Q: What does HSE06 give for In31AuP31I [No. 160]?
A: The theoretical band gap is 1.01 eV.

Task: estimate the HSE06 result for AlSiCN [No. 156].
Answer: theoretical band gap 1.98 eV

Task: estimate the DD-r2SCANH with spin-orbit coupling result for Ba4Ga2TiTeO12 [C2/m].
Answer: theoretical band gap 3.50 eV

Task: estimate the HSE06 result for Be20PoS19 [No. 82].
Answer: theoretical band gap 3.44 eV

Q: What does HSE06+D3 give for BiMg2CsTe [No. 62]?
A: The theoretical band gap is 1.41 eV.

Task: estimate the r2SCAN result for MgBe2(PO4)2 [P-31c].
Answer: theoretical band gap 6.99 eV

Q: What does HSE06 give for Ruddlesden–Popper Sr3Ti2O7 [I4/mmm]?
A: The theoretical band gap is 3.44 eV.
Measurements on Sr3Ti2O7 (I4/mmm) find a band gap of 3.44 eV (powder, 295 K, diffuse reflectance).

Q: What does r2SCANh give for Ba3NF3 [No. 11]?
A: The theoretical band gap is 2.17 eV.

Task: estimate the HSE06 result for Sc2Pt2Mg2O9 [No. 165].
Answer: theoretical band gap 3.87 eV

Task: estimate the G0W0 with spin-orbit coupling result for Li2N2H6Te [No. 12].
Answer: theoretical band gap 4.11 eV

Q: What does HSE06 give for Mn8Zn7Mg20O35 [No. 148]?
A: The theoretical band gap is 3.10 eV.

Task: estimate the HSE06 result for Mg32TeSe25S6 [No. 156].
Answer: theoretical band gap 3.69 eV

Task: estimate the r2SCAN result for In4Zn3CdGe4N12 [No. 1].
Answer: theoretical band gap 0.89 eV

Task: estimate the r2SCAN result for In8Ag2As7Te3 [No. 1].
Answer: theoretical band gap 0.00 eV

Task: estimate the HSE06 result for GaSi2O8As [No. 145].
Answer: theoretical band gap 5.52 eV

Task: estimate the DD-r2SCANH with spin-orbit coupling result for AlBeY2BO7 [No. 4].
Answer: theoretical band gap 8.35 eV

Q: What does r2SCAN+U give for VMgCuO4 [No. 74]?
A: The theoretical band gap is 0.83 eV.

Task: estimate the HSE06 result for Fe2Te3O9 [No. 176].
Answer: theoretical band gap 3.84 eV

Task: estimate the G0W0 with spin-orbit coupling result for Al2HgSiAs4 [No. 82].
Answer: theoretical band gap 1.53 eV

Task: estimate the HSE06 with spin-orbit coupling result for Cu2InAlSeS3 [P1].
Answer: theoretical band gap 1.88 eV

Task: estimate the HSEsol result for AuBi5Ba6Cl30 [No. 2].
Answer: theoretical band gap 2.07 eV

Task: estimate the HSE06+D3 result for chalcopyrite GaCuTe2 [No. 122].
Answer: theoretical band gap 1.57 eV
Experimentally, it has a band gap of 1.23 eV (chalcopyrite).

Q: What does r2SCAN give for Cd3Ag21Si7BO32 [No. 146]?
A: The theoretical band gap is 0.00 eV.

Task: estimate the r2SCAN result for W4Re [I4/m].
Answer: theoretical band gap 0.00 eV